DFT results

Calculations on the (110) surface of NiSiAs in F-43m (3.9 Å film) with revPBE yield a density of states within about 0.2 eV of the Fermi level of 0.687 states/eV per atom.
With GGA-PBEsol, we obtain for the (11-20) surface of rhombohedral C2NbSc in R-3m, rhombohedral (9.5 Å thin film) a density of states within about 0.2 eV of the Fermi level of 0.296 states/eV per atom.
With GGA-PBEsol, we obtain for the (001) surface of rock-salt InN in Fm-3m (9.4 Å film) a density of states within about 0.2 eV of the Fermi level of 0.092 states/eV per atom.
Calculations on tetragonal CaCoFeP2 in I-4m2, tetragonal with r²SCAN yield a density of states within about 0.2 eV of the Fermi level of 0.411 states/eV per atom.
With GGA-PBE, we obtain for the (100) surface of orthorhombic O4RuW in Cmmm, orthorhombic (13.5 Å thin film) a density of states within about 0.2 eV of the Fermi level of 0.534 states/eV per atom.
Calculations on a (001) film of Cd (about 11 Å thick) with optB86b-vdW yield a density of states within about 0.2 eV of the Fermi level of 0.409 states/eV per atom.
With PBE+D3(BJ), we obtain for a sheet of α-AgF2 in Pbca (2 layers) a density of states within about 0.2 eV of the Fermi level of 0.623 states/eV per atom.
With RPBE, we obtain for a slab cut parallel to the (001) plane of cobalt (t ≈ 9 Å, outermost Co atoms replaced with Cu) a density of states within about 0.2 eV of the Fermi level of 0.950 states/eV per atom, a spin polarisation near the Fermi level of -66.96 % and a largest spin moment on one atom of 1.653 μB.
With RPBE, we obtain for the (110) surface of monoclinic Cr3Se4 in C2/m (3.5 Å film) a density of states within about 0.2 eV of the Fermi level of 0.490 states/eV per atom, a spin polarisation near the Fermi level of 100 % and a largest spin moment on one atom of 3.807 μB.
With GGA-PBEsol, we obtain for the (11-20) surface of hexagonal ordered Hf0.5Ti0.5N in P-6m2, hexagonal (6.1 Å thin film) a density of states within about 0.2 eV of the Fermi level of 0.660 states/eV per atom.
With GGA-PBEsol, we obtain for alpha-iron a density of states within about 0.2 eV of the Fermi level of 0.940 states/eV per atom, a mean Fermi velocity of 4.111 10⁵ m/s, a spin polarisation near the Fermi level of 46.71 % and a largest spin moment on one atom of 2.158 μB. As measured, Fe (Im-3m) has an ordered moment of 2.2 μB (for Fe, neutron scattering).
With RPBE, we obtain for the (100) surface of FeNiB2 in Pmn21 (7.7 Å film) (remark: doubtful) a density of states within about 0.2 eV of the Fermi level of 0.513 states/eV per atom.